DFT results

Formula & Space group & Case & Method & Remark & ΔE$_f$ [eV/atom] & observed \\
\hline
lithium aluminum selenide & R$\bar{3}$m & - & optB88-vdW & - & -1.10 & - \\
chalcopyrite CuInSe2 & I-42d & - & PBE+D2 & doubtful: it includes the strain energy of another functional's geometry & -0.29 & formation enthalpy = -200 kJ/mol \\
rock-salt GeS & Fm-3m & - & PET-MAD-S 1.6 (machine-learned potential) & - & -0.17 & GeS (Pnma): formation enthalpy = -0.358 eV/atom (298 K) \\
Pb$_2$SnS$_2$Te & Imm2 & - & PBE & doubtful: it includes the strain energy of another functional's geometry & -0.40 & - \\
Y$_3$Pt$_4$ & R$\bar{3}$ & - & r2SCAN & - & -1.31 & - \\
ordered W$_{0.5}$Mo$_{0.5}$Te$_2$ & P$\bar{6}$m2 & - & rSCAN & doubtful: it includes the strain energy of another functional's geometry & -0.22 & - \\
Nd$_6$MnSi$_2$S$_{14}$ & P3 & - & PBE & - & -1.92 & - \\
YLuSc$_2$O$_6$ & I$\bar{4}$2m & - & MACE-MPA-0+D3(BJ) (machine-learned potential) & - & -3.56 & - \\
GaBSb$_2$ & P$\bar{6}$m2 & - & rev-vdW-DF2 & - & 0.78 & - \\
LuAP & R3c & - & r2SCAN & doubtful: it includes the strain energy of another functional's geometry & -3.69 & - \\
FeZnO$_2$ & C2/m & - & revPBE & not the ground state & -1.16 & - \\
LiBiS$_2$ & Amm2 & - & vdW-DF-C09 & - & -0.77 & - \\
HfZr$_2$TaO$_8$ & P$\bar{4}$m2 & - & PBE & doubtful: it includes the strain energy of another functional's geometry & -3.17 & - \\
ordered Ba$_{0.5}$Sr$_{0.5}$ZrO$_3$ & Cmmm & - & SCAN & doubtful: it includes the strain energy of another functional's geometry & -3.67 & - \\
Mo3ReS7Te & P3m1, #156 & - & rVV10 & - & -0.73 & - \\
CsLaTi$_2$Se$_6$ & P$\bar{6}$m2 & - & PBE & doubtful: it includes the strain energy of another functional's geometry & -1.32 & - \\
AlB$_3$N$_4$ & Pmm2 & - & LDA & doubtful: it includes the strain energy of another functional's geometry & -1.31 & - \\
B$_2$NSb & P3m1 & - & PBEsol & - & 0.72 & - \\
1T-ferrous chloride & P$\bar{3}$m1 & - & rev-vdW-DF2 & - & -0.84 & FeCl2 (R-3m): formation enthalpy = -341 kJ/mol (powder, 298.15 K, solution calorimetry in aqueous KBr and Br2) \\
B2 TiCu & - & started as P4/mmm & r2SCAN & doubtful: it includes the strain energy of another functional's geometry & -0.08 & TiCu (P4/nmm): formation enthalpy = -22.25 kJ/mol, or -0.1153 eV/atom (calorimetry) \\
Co2Al13Ge & Amm2 & - & PBE & - & -0.01 & - \\
Pb$_2$GaVO$_6$ & P4/mmm & - & PBEsol & - & -1.76 & - \\
Rb$_5$NaSe$_3$ & P$\bar{6}$2m & - & vdW-DF-cx & - & -1.08 & - \\
InGaAlAs$_3$ & P3m1 & - & PET-OMat-S (machine-learned potential) & - & -0.32 & - \\
ordered Ge$_{0.25}$Si$_{0.75}$O$_2$ & P3 & - & PBEsol & - & -2.46 & - \\
WZrTiS$_6$ & - & 2D form & MACE-MPA-0 (machine-learned potential) & - & -1.10 & - \\
HfVSe$_2$Te$_2$ & - & 2D form & PBE & doubtful: it includes the strain energy of another functional's geometry & -0.76 & - \\
TaVSe5 & I4mm & - & PBEsol & - & -0.17 & - \\
Gd$_2$Zn$_{17}$ & R$\bar{3}$m & - & PBE & - & -0.24 & - \\
In$_3$Ag$_5$O$_4$ & Pm & - & SevenNet-l3i5 (machine-learned potential) & - & -0.33 & - \\
ordered Zr$_{0.5}$Ti$_{0.5}$N & C2/m & C2/m order & LAK & doubtful: it includes the strain energy of another functional's geometry & -1.77 & - \\
TiMo3C4 & C2/m & - & PET-OMAD-S (machine-learned potential) & - & -0.23 & - \\